With GGA-PBEsol, we obtain for PdBaO3 (P63mc) (+2.4% uniaxial strain along [11-20], other dimensions held) a calculated bandgap of 1.63 eV.

Calculations on GaAl4As3Sb2 (R3m) with B1WC yield a calculated bandgap of 1.30 eV.

Calculations on Ba2AuO2Cl (R-3m) (+2% biaxial strain in the (11-20) plane, other dimensions held) with LDA yield a calculated bandgap of 2.26 eV.

Calculations on ordered BaSe0.8Te0.2 (Immm) with HSE06 yield a calculated bandgap of 2.50 eV.

With TASK, we obtain for NaTlIn2Cl4 (P2/m) a calculated bandgap of 2.97 eV.

Calculations on In5P2As3 (I-4m2) (on the lattice of In5P2Sb3) with HSE06 yield a calculated bandgap of 0.00 eV. Measurements on In5P2As3 (alloy, F-43m) find a band gap of 0.79 eV (film, 77 K, photoluminescence).

With B1WC, we obtain for YNbO4 (I41/amd) a calculated bandgap of 5.54 eV. When YNbO4 (C2/c) is measured, the band gap is 4.1 eV (powder, absorption edge and luminescence excitation).

Calculations on Eu4SSe2Te (Cmmm) with HSE06 (remark: doubtful) yield a calculated bandgap of 0.91 eV.

With HISS, we obtain for Ni4TiZrSi4 (Cmmm) a calculated bandgap of 0.00 eV.

Calculations on TiLi2K2Se4 (C222) (+1.5% shear strain between [100] and [001]) with B3LYP yield a calculated bandgap of 3.08 eV.

With HSE06, we obtain for TiCsO6I (P312) (-3% biaxial strain in the (0001) plane) a calculated bandgap of 4.04 eV.

With HSE06, we obtain for Zr2ZnC (P63/mmc) a calculated bandgap of 0.00 eV.